Calculations on CsYSeTe (space group R3m, #160) with DFT (PBEsol) yield a calculated band gap of 1.34 eV.
With r2SCAN meta-GGA, we obtain for BaSrSn2N4 (space group I-4) (-1% uniaxial strain along [110]) a static dielectric constant κ of 15.9.
With HSE06 hybrid DFT, we obtain for Y₂Pt₃PdAl₂ (space group P3m1, #156) a DOS within ~0.2 eV of EF of 0.413 states/eV per atom.
Calculations on KAuO₂ (potassium aurate) (space group C2/m, #12) with SevenNet-l3i5+D3(BJ) (machine-learned potential) yield a volume of 16.9 Å3/atom. Experimentally, KAuO2 (Pmmm) has a volume of 15.75 Å³/atom (diffraction).
With HSE06 hybrid DFT, we obtain for SrPd₃Au₂ (space group Cmmm, #65) a calculated band gap of 0.00 eV.
Calculations on KGaO2 (space group P63/mmc) (on the lattice of KScO2) with DFT (PBEsol) yield a static dielectric constant κ of 18.2.
With DFT (PBEsol), we obtain for ScAgCuAl (space group F4̄3m, #216) a room-temperature resistivity of 17.0 μΩ cm.
Calculations on CsIn4I5 (space group I4/m) with SG4 yield a direction-averaged hole mass mh (harmonic mean) of 0.699 mₑ.